First-principles data

Calculations on a nanosheet of aluminium trichloride (C2/m) (thickness of 3 layers) with PBE0@PBE yield a computed band gap of 7.5 eV.
Calculations on a nanosheet of boron nitride (Fmm2) (thickness of 2 layers) with GLLB-SC yield a computed band gap of 7.0 eV. Experiment gives BN (hexagonal, trilayer, P63/mmc) a band gap of 6.2 eV (few layers, doped, 3 layers, 4.7 K, scanning tunnelling spectroscopy).
Calculations on Mo₅W₂ (0001) (R3̄m) (19.0 Å thick film) with PBEsol yield a computed band gap of 0.0 eV.
Calculations on TaNbAsP (Imm2) with revPBE yield a computed band gap of 0.0 eV.